{"formula": "rhombohedral BiI3", "sg": "R-3", "xc": "r2SCAN+rVV10", "V/N [A^3/atom]": 43, "lab value": "volume 42.23 Å³/atom (diffraction)"}
{"formula": "Zr3Ta2CuSn3", "sg": "No. 193", "xc": "r2SCAN", "V/N [A^3/atom]": 20}